DFT results

Compound, Space group, Case, measured, Method, Remark, Result
rhombohedral cesium germanium chloride, -, under uniaxial strain of -0.75% in the [1-100] direction, -, DFT-PBE, doubtful, direction-averaged optical dielectric constant 3.721; n_∞ (orientational average) 1.929
Ta2O5 (tantalum pentoxide), Cmmm, biaxially strained by +1% in the (001) plane, "unstrained Ta2O5 (phase not stated): electronic permittivity 4.84 (from refractive index squared), refractive index 2.27 (at 488 nm)", DFT-PBEsol, -, direction-averaged optical dielectric constant 5.520; n_∞ (orientational average) 2.349
perovskite-type RbNbO3, Amm2, -, -, DFT (LDA), -, direction-averaged optical dielectric constant 5.371
ordered Na0.5Li0.5Cl, P4/mmm, biaxially strained by -4.5% in the (001) plane, -, DFT-PBE, -, direction-averaged optical dielectric constant 2.724; n_∞ (orientational average) 1.651; birefringence Δn (n_e − n_o) 0.006
ordered Sn0.5Ge0.5O2, I41md, -, -, DFT-PBEsol, doubtful, direction-averaged optical dielectric constant 4.630; n_∞ (orientational average) 2.152
ordered In0.5Ga0.5N, R-3m, lattice fixed to that of InAlN2, -, DFT-PBE, doubtful, direction-averaged optical dielectric constant 8.959; n_∞ (orientational average) 2.993
wurtzite SnC, P63mc, +0.75% biaxial strain in the (0001) plane, -, DFT-PBE, doubtful, direction-averaged optical dielectric constant 10.57
ZnTe, F-43m, +2.25% biaxial strain in the (001) plane, "unstrained ZnTe (F-43m): electronic permittivity 7.3 (optical dielectric constant); unstrained ZnTe (zincblende, F-43m): refractive index 2.7 (300 K)", DFT-PBEsol, doubtful, direction-averaged optical dielectric constant 9.193; n_∞ (orientational average) 3.032
WMoSe2Te2, P-6m2, -0.75% biaxial strain in the (0001) plane, -, PBE+D3(BJ), doubtful, direction-averaged optical dielectric constant 16.80
ideal β-cristobalite germanium dioxide, Fd-3m, -, GeO2 (P42/mnm): electronic permittivity 4.4 (along c), DFT-PBEsol, -, direction-averaged optical dielectric constant 2.379
chalcopyrite magnesium silicon phosphide, -, "+1.6% [001] uniaxial strain, lateral dimensions fixed", "unstrained MgSiP2 (I-42d): electronic permittivity 7.622 (single crystal, along c, ellipsometry)", DFT-PBEsol, doubtful, direction-averaged optical dielectric constant 8.854; n_∞ (orientational average) 2.975
CaF2, Fm-3m, +1.2% biaxial strain in the (001) plane, unstrained CaF2 (Fm-3m): electronic permittivity 2.04, DFT-PBE, -, direction-averaged optical dielectric constant 2.286
wurtzite beryllium telluride, P63mc, -, BeTe (F-43m): electronic permittivity 6.9, DFT-r2SCAN, -, direction-averaged optical dielectric constant 6.888
InGa3AlP5, R3m, "+2.25% biaxial strain in the (0001) plane, other dimensions held", -, DFT-PBEsol, doubtful, direction-averaged optical dielectric constant 10.63; n_∞ (orientational average) 3.261
anatase titanium dioxide, -, -, "electronic permittivity 6.25 (anatase, at 600 nm), refractive index 2.55 (anatase, visible), size of the birefringence 0.073 (anatase, at 589 nm, uniaxial negative)", DFT-PBE, -, direction-averaged optical dielectric constant 6.590; n_∞ (orientational average) 2.567; birefringence Δn (n_e − n_o) -0.112
CdRh2O4, Fd-3m, -, -, DFT-r2SCAN, doubtful, direction-averaged optical dielectric constant 7.730; n_∞ (orientational average) 2.780